Simulation summary

B2 IrAl (Pm-3m), at 2 GPa / DFT (r2SCAN) / average Fermi velocity: 4.240 10⁵ m/s / melting point: 2749 K; vs experimental value: IrAl (Pm-3m) at ambient pressure: melting point 2393 K (phase-diagram study by thermal analysis)
Cu1 In1 (No. 166) / DFT-PBE (remark: doubtful) / average Fermi velocity: 10.63 10⁵ m/s
Cd1 Ti2 (No. 139) / DFT-PBE (remark: doubtful) / average Fermi velocity: 2.361 10⁵ m/s
L21 Co2FeIn / DFT (LDA) / average Fermi velocity: 4.916 10⁵ m/s / highest spin magnetic moment among all atomic sites: 2.914 μB
N1 Zr1 (No. 225), in the NbN lattice / DFT-PBE (remark: doubtful) / average Fermi velocity: 11.16 10⁵ m/s
CsCl-type ZrRu / DFT (r2SCAN) (remark: doubtful) / average Fermi velocity: 6.773 10⁵ m/s
rock-salt HfN / DFT (LDA) (remark: doubtful) / average Fermi velocity: 11.00 10⁵ m/s
LiCu2 (I4/mmm) / DFT-PBEsol (remark: doubtful) / average Fermi velocity: 8.035 10⁵ m/s
Rh1 Sc1 (No. 221), in the YRh lattice / DFT (LDA) (remark: doubtful) / average Fermi velocity: 4.564 10⁵ m/s
Cu1 Pb1 Te2 (No. 123) / DFT (r2SCAN) (remark: doubtful) / average Fermi velocity: 5.240 10⁵ m/s
EuTlSSe (R3m) / DFT-PBE / average Fermi velocity: 1.702 10⁵ m/s / highest spin magnetic moment among all atomic sites: 6.281 μB
Gd1 Pd3 (No. 221), (110) biaxial strain, ε = +1.6% / DFT-PBEsol / average Fermi velocity: 4.745 10⁵ m/s / highest spin magnetic moment among all atomic sites: 6.805 μB / E(ε) − E(0): 6.167 meV atom⁻¹ / average in-plane stress (tensile positive): 3.736 GPa
ordered Nb0.5Ta0.5P (No. 187) / PW91 / average Fermi velocity: 3.640 10⁵ m/s
Cd1 Ni1 Zn2 (No. 123) / DFT-PBE (remark: doubtful) / average Fermi velocity: 6.822 10⁵ m/s
beta1-Ni3Si / DFT-PBEsol / average Fermi velocity: 1.660 10⁵ m/s / directionally averaged bare plasma frequency: 1.831 eV / ρ × λ (directional average): 24.58 10⁻¹⁶ Ω m²
As1 Cl1 Cu1 In1 (No. 160), in the CuGaAsCl lattice / PBE+D3(BJ) / average Fermi velocity: 4.384 10⁵ m/s